Computed values

osmium digermanide (OsGe₂) (space group #12) / PBE0 / calculated minimum direct band gap 1.49 eV
chalcopyrite ZnSiP2 (space group I-42d) / revPBE / effective isotropic shear modulus μ 52.7 GPa / isotropic Young's modulus 130 GPa / isotropic Poisson ratio ν 0.229 / elastic constant C11 130 GPa / elastic constant C12 51.8 GPa / elastic constant C13 57.0 GPa
rock-salt titanium nitride (space group #225) / r2SCAN0 (remark: perhaps far from converged in the k-mesh) / effective isotropic shear modulus μ 217 GPa / isotropic Young's modulus 532 GPa / isotropic Poisson ratio ν 0.226 / elastic constant C11 677 GPa / elastic constant C12 147 GPa / elastic constant C13 147 GPa [experiment: shear modulus 173 GPa (Brillouin scattering), Young's modulus 440 GPa, Poisson's ratio 0.25, C11 625 GPa (cubic), C12 165 GPa (cubic)]
K2NiF4-type strontium orthotitanate / DFT (LDA) (remark: of the electrons alone, at long wavelengths) / optical refractive index 2.24 / refractive index anisotropy (Δn) 0.0658
red bronze KMo3O9 (space group C2/m), on the r2SCAN+U structure / DFT-HSE06 / calculated band gap 1.10 eV
boron carbide (B₄C) (space group #8), at the r2SCAN geometry / G₀W₀@r2SCAN / calculated band gap 4.04 eV [experiment: B4C (R-3m): band gap 2.09 eV (optical measurements)]
mercuric chloride (HgCl₂) (space group #62) / revPBE+D3 / ΔHf -0.73 eV/atom [experiment: formation enthalpy -228 kJ/mol (298 K)]
YbPO4 (space group I41/amd) / rev-vdW-DF2 / ΔHf -2.86 eV/atom [experiment: formation enthalpy -1937 kJ/mol (powder, 298 K, oxide-melt drop solution calorimetry)]
terbium vanadate (TbVO₄) (space group #141) / HSE06+D3 / B0 149 GPa [experiment: bulk modulus 122 GPa (zircon, powder, 300 K, high-pressure synchrotron XRD)]
scheelite lithium gadolinium fluoride / LAK / calculated band gap 7.39 eV
perovskite samarium chromite / DFT-PBEsol / sound velocity, longitudinal 6.56 km s⁻¹ / shear-wave speed 3.51 km s⁻¹ / T_Debye 522 K
hexagonal chromium monohydride (space group #194) / BLYP / lattice parameter along the a axis 2.704 angstrom / c-axis lattice parameter 4.399 angstrom [experiment: a = 2.727 Å (hcp)]
Bi₂Hg₃S₂Cl₈ (space group #12) / AM05 / calculated band gap 2.90 eV [experiment: band gap 3.26 eV (optical measurement)]
titanite (calcium titanium silicate) (space group #15) / rVV10 / lattice parameter along the a axis 6.621 angstrom / b 8.785 angstrom / c-axis lattice parameter 7.094 angstrom / angle between the a and c axes 113.80 deg
barium manganese arsenide (BaMn₂As₂) (space group #139) / BLYP / Mn spin moment 3.48 μ_B [experiment: ordered moment 3.88 μB (for Mn, at 10 K, by neutron diffraction, on a powder)]
NaGe₃P₃ (space group #26) / r2SCAN0 / cell volume per atom 22.6 A^3/atom [experiment: volume 22.51 Å³/atom (93 K, diffraction)]
iodine monochloride (ICl) (space group #14) / MACE-MPA-0 (a learned potential that was trained on PBE), at its own relaxed structure and not DFT's / cell volume per atom 44.4 A^3/atom [experiment: volume 35.72 Å³/atom (diffraction)]
chromium diantimonide (CrSb₂) (space group #58) / r2SCAN0 / calculated band gap 0.00 eV [experiment: band gap 0.1 eV (single crystal, activated resistivity)]
rhombohedral antimony telluride (space group #166) / DFT-PBEsol / cell volume per atom 31.5 A^3/atom [experiment: volume 31.24 Å³/atom (diffraction)]
gold monoselenide (AuSe) (space group #12) / DFT-r2SCAN / lattice parameter along the a axis 8.820 angstrom / b 3.691 angstrom / c-axis lattice parameter 6.362 angstrom / angle between the a and c axes 104.33 deg [experiment: a = 8.355, b = 3.663, c = 6.262 Å (X-ray diffraction, on the paper's own axes)]
rock-salt ytterbium monoselenide (space group #225), using the r2SCAN-rVV10 relaxed structure / DFT-HSE06 / calculated minimum direct band gap 1.10 eV
cerium monosilicide (CeSi) (space group #62) / rev-vdW-DF2 / lattice parameter along the a axis 8.179 angstrom / b 3.873 angstrom / c-axis lattice parameter 5.822 angstrom [experiment: a = 8.3, b = 3.955, c = 5.952 Å (diffraction, on the paper's own axes)]
monoclinic CuMnO₂ / vdW-DF2 / effective isotropic shear modulus μ 39.2 GPa / isotropic Young's modulus 103 GPa / isotropic Poisson ratio ν 0.315 / elastic constant C11 84.5 GPa / elastic constant C12 45.9 GPa / elastic constant C13 53.6 GPa
C15 CePt₂ / r2SCAN+rVV10 / net magnetic moment μ 0.33 μB per atom
Ca3ZrSi2O9 (space group P21/c) / RPBE (remark: of the electrons alone, at long wavelengths) / optical refractive index 1.80 / refractive index anisotropy (Δn) 0.0347 [experiment: refractive index 1.652 (baghdadite, single crystal, at 589 nm, least principal value, natural, about 11% Ti on Zr site)]
bismuth germanate (Bi₄Ge₃O₁₂) (space group #220) / revPBE / ΔHf -1.34 eV/atom
L10 FePt (space group P4/mmm) / r2SCANh / net magnetic moment μ 1.82 μB per atom [experiment: net moment 1.7 μB/atom]
tetragonal TlSe (space group I4/mcm) / B3LYP / ΔHf -0.35 eV/atom [experiment: formation enthalpy -61.1 kJ/mol (tetragonal, 298 K)]
europium (Eu) (space group #229) / B3LYP (remark: in its own antiferromagnetic order) / net magnetic moment μ 0.00 μB per atom
marcasite-type FeSe2 (space group Pnnm) / BLYP / cell volume per atom 17.9 A^3/atom [experiment: volume 16.52 Å³/atom (198 K, diffraction)]
ZnMn2O4 (space group I41/amd) / rVV10 / ΔHf -1.79 eV/atom [experiment: formation enthalpy -1337 kJ/mol (hetaerolite, 298.15 K)]
heazlewoodite (nickel subsulfide) / BLYP / sound velocity, longitudinal 5.43 km s⁻¹ / shear-wave speed 2.89 km s⁻¹ / T_Debye 394 K